Simulation summary

| crystal | space group | measured | functional | result |
|---|---|---|---|---|
| triclinic LaNiO4 | P-1 | - | DFT-PBEsol | near-Fermi-level density of states (DOS, window half-width ≈ 0.2 eV) 0.522 states/eV per atom; spin polarization near E_F -80.40 %; largest local magnetic moment (spin contribution) 0.534 μB |
| rutile germania | - | shear modulus = 150 GPa (tetragonal), Young's modulus = 378 GPa (tetragonal, isotropic average), C11 = 337.2 GPa (single crystal, ultrasonics), C12 = 188.2 GPa (single crystal, ultrasonics), C13 = 187.4 GPa (single crystal, ultrasonics) | DFT-PBEsol | shear modulus (VRH average) 133.4 GPa; E_VRH 335.4 GPa; stiffness matrix element C11 296.0 GPa; stiffness matrix element C12 172.1 GPa; stiffness matrix element C13 166.8 GPa |